[r2SCAN+rVV10] InSnBi in Pnma, (302) surface: work function = 4.2 eV
[DFT-PBEsol] ZrSi₂ in Cmcm, orthorhombic: mean energy of a set of vacancies = 1.36 eV
[r2SCAN+rVV10] CuIn₃Se₅(100) surface in P1, triclinic: surface energy = 0.6 J/m²
[hybrid DFT (HSE06)] CdAlAsTe in R3m, rhombohedral: computed least direct gap = 1.13 eV
[r2SCAN+rVV10] Li₉AgCd₂ in P1̄, triclinic: net magnetic moment = 0.0 μB per atom
[DFT (r2SCAN)] ZrW₂O₈ in C2/c, monoclinic: shear modulus = 44 GPa, Young's modulus = 115 GPa
[DFT (r2SCAN)] RuNbO₄ in I4₁md, tetragonal: elongation of the equilibrium shape = 1.31, flatness of the equilibrium shape = 1, share of the equilibrium shape on its main form of face = 54 %, mean surface energy of the equilibrium shape = 1.26 J/m², formation energy of a 5 nm particle = -1.996 eV per atom, sphericity of the equilibrium shape = 0.89
[DFT (r2SCAN)] HoAlO3 in Pnma: volume = 10 Å³ per atom [measured: volume = 10.17 Å³/atom (diffraction)]
[DFT (r2SCAN)] MgGa₂SnAs₄(102) surface in I4̄2m, tetragonal (remark: on (102), with the saddle 0.17 eV below the gas): barrier to splitting gaseous NH3 in r2SCAN = 0.00 eV
[DFT (r2SCAN)] Co3InN in Pm-3m: formation energy = 0.0 eV per atom
[r2SCAN+rVV10] CsSCN(101) surface in Pnma, orthorhombic: surface energy = 0.2 J/m²
[DFT (r2SCAN)] Nb₁₁Al₄(101̄) surface in P2/m, monoclinic (remark: on the Nb3Al side of (10−1), next to Nb): barrier to splitting adsorbed H2 in r2SCAN = 0.05 eV, energy of H2's fragments side by side in r2SCAN = -1.83 eV, transition-state energy for splitting H2 in r2SCAN = -0.45 eV
[DFT (r2SCAN)] Y₂Co₃Ru₃B₄ in P2/m, monoclinic: net magnetic moment = 0.1 μB per atom
[r2SCAN+rVV10] HgZnGe₂As₄ in I4̄, tetragonal: density = 6.25 g/cm³, energy above competing phases = 34 meV/atom, cohesive energy = 2.94 eV/atom
[DFT (r2SCAN)] Ru2Si3 in Pbcn: density = 6.93 g/cm³, energy above competing phases = -20 meV/atom, cohesive energy = 5.94 eV/atom [measured: density = 6.96 g/cm³ (orthorhombic Ru2Ge3 type, X-ray density)]
[DFT (r2SCAN)] YNiO₃ in Pnma, orthorhombic: elongation of the equilibrium shape = 1.04, flatness of the equilibrium shape = 1.002, mean surface energy of the equilibrium shape = 1.49 J/m², formation energy of a 5 nm particle = -2.397 eV per atom, sphericity of the equilibrium shape = 0.93